First-principles data

Calculations on Cr8NiPd (Cmmm) with MACE-MPA-0 (machine-learned potential) (remark: doubtful: the cell and its end members may not have kept one structure) yield a formation energy referenced to the Fmmm phases of Cr4Ni and Cr4Pd of -8.933 meV per atom.
Calculations on O4PbSr2 (P2_1/m) with AM05 yield an average volume per atom of 19 A^3/atom. As measured, O4PbSr2 (Pbam) has a volume of 15.47 Å³/atom (diffraction).
Calculations on Al2STe2 (Imm2) with r2SCAN yield a calculated energy band gap of 2.8 eV.
Calculations on BaSrCdAs2 (Cmc21) with PET-OMAD-S+D3(BJ) (machine-learned potential) yield an arithmetic mean of the Voigt and Reuss shear moduli of 26.36 GPa, a Hill-averaged Young's modulus of 65.83 GPa, a Poisson's ratio from the Hill-averaged bulk and shear moduli of 0.249, a polycrystalline longitudinal sound velocity of 3.690 km s⁻¹, a transverse elastic wave velocity in the polycrystal of 2.134 km s⁻¹ and a Θ_D (elastic) of 232.4 K.
With PET-MAD-S 1.6 (machine-learned potential), we obtain for WRh2Cu (Pmmm) an arithmetic mean of the Voigt and Reuss shear moduli of 96.20 GPa, a Hill-averaged Young's modulus of 251.8 GPa, a Poisson's ratio from the Hill-averaged bulk and shear moduli of 0.308, a polycrystalline longitudinal sound velocity of 5.058 km s⁻¹, a transverse elastic wave velocity in the polycrystal of 2.662 km s⁻¹ and a Θ_D (elastic) of 368.9 K.
With HSE06, we obtain for CdO6PtSn2 (Cmmm) (at a pressure of 6 GPa) an average volume per atom of 12 A^3/atom.
Calculations on AgGeHgNaSSe3 (P1) with PET-OMat-S (machine-learned potential) (remark: doubtful: the cell and its end members may not have kept one structure) yield a formation energy referenced to the Cm phases of Ag2HgGeSSe3 and Na2HgGeSSe3 of 3.851 meV per atom.
With LDA, we obtain for GaHfNiPd (F-43m) an average volume per atom of 14 A^3/atom.
With HLE17, we obtain for Au2KNaTe2 (P-3m1) (in the KNaAg2Te2 lattice) a calculated energy band gap of 0.0 eV.
With HSE12s, we obtain for CuNiP (F-43m) a calculated energy band gap of 0.0 eV.
With r2SCAN-L, we obtain for WMoSi4 (P4/nmm) a formation energy per atom of -0.3 eV per atom.
Calculations on B4P2AsSb (R3m) (at 3 GPa) with HSE06 yield a calculated energy band gap of 0.8 eV.
With HSE06+D3(BJ), we obtain for 4Hb-TaS2 (P63/mmc) (-0.5% biaxial strain in the (0001) plane) a minimum optical phonon frequency ω_min at the Γ point (imaginary modes negative) of 26.23 cm⁻¹.
Calculations on GdHO (P4/nmm) with LDA yield a magnetic moment of 2.3 Bohr magnetons per atom.
Calculations on Ag2PdSn (Amm2) with PBEsol yield a density of 10.29 g/cm^3, a mean NN distance of 2.709 Å, a lattice parameter along the a axis of 4.302 Å, a b of 2.948 Å, a unit cell dimension c of 11.22 Å and a ⟨d_NN⟩ (Pd site, 7-fold coordination) of 2.891 Å.
With SevenNet-0 (machine-learned potential), we obtain for Ge2Si2Ti3V (Pm) a formation energy per atom of -0.6 eV per atom.